Calculated properties

formula, symmetry, system, theory, remark, highest Γ-point phonon frequency [cm⁻¹], measured
8H-silicon carbide, #186, biaxially strained by -0.5% in the (0001) plane, DFT-r2SCAN, without LO-TO splitting, 969, "unstrained SiC (3C (zinc blende), F-43m): highest zone-centre phonon 797.5 cm⁻¹ (292 K, FTIR reflectance)"
HgCa2NAs, #123, -, DFT-r2SCAN, without LO-TO splitting, 536, -
In2LaSbTe6, #6, -, rVV10, without LO-TO splitting, 175, -
PNO, #9, -, DFT-PBEsol, without LO-TO splitting, 1277, -
SnPb3S3Se, #160, -, PET-MAD-S 1.6 (machine-learned potential), without LO-TO splitting, 238, -
AlFeRh2, #123, -, DFT-HSE06, without LO-TO splitting, 312, -
Hf3C2N, #164, -, DFT-r2SCAN, without LO-TO splitting, 660, -
3R-molybdenum disulfide, -, "uniaxially strained by +2% along [1-100], zero transverse strain", GFN1-xTB (tight binding), doubtful: it relaxed to a cell whose proportions differ from the given one's by over 8%; without LO-TO splitting, 397, "unstrained MoS2 (P63/mmc): highest zone-centre phonon 470 cm⁻¹ (300 K, infrared reflectivity)"
HgPb4Se2Te3, #160, -, GFN1-xTB (tight binding), without LO-TO splitting, 190, -
Ni4CuAgAl6, C2/m, on the lattice of Ti4CuAgAl6, MACE-MPA-0 (machine-learned potential), without LO-TO splitting, 251, -
AlNiHf4, #97, -, DFT-r2SCAN, without LO-TO splitting, 337, -
PdSeO3, P21/m, -, DFT (LDA), without LO-TO splitting, 638, -
MoTa2Nb, #216, -, HISS, without LO-TO splitting, 221, -
CuAg2Mo2, #107, -, DFT-HSE06, without LO-TO splitting, 220, -
P2O3 (phosphorus trioxide), #160, -, rev-vdW-DF2, without LO-TO splitting, 924, -
AlZn3Cu4, #139, -, DFT-PBEsol, without LO-TO splitting, 292, -
AgLa2Si, #225, -, DFT-PBEsol, without LO-TO splitting, 189, -
La2Mg, #63, biaxially strained by +1% in the (001) plane, DFT-PBEsol, without LO-TO splitting, 192, -
Al5P4Sb, #82, biaxially strained by -4.5% in the (001) plane, DFT-PBEsol, without LO-TO splitting, 455, -
W6Ta, #166, -, GFN1-xTB (tight binding), without LO-TO splitting, 225, -
AlIn4Ir4B, #12, -, DFT-r2SCAN, without LO-TO splitting, 660, -
BaSeSO6, #146, biaxially strained by +1.6% in the (0001) plane, r2SCAN+D3(BJ), without LO-TO splitting, 1251, -
LuBaO6I, #149, biaxially strained by +3% in the (0001) plane, DFT-r2SCAN, without LO-TO splitting, 671, -
Mg2SrBa, #123, -, DFT-PBEsol, without LO-TO splitting, 165, -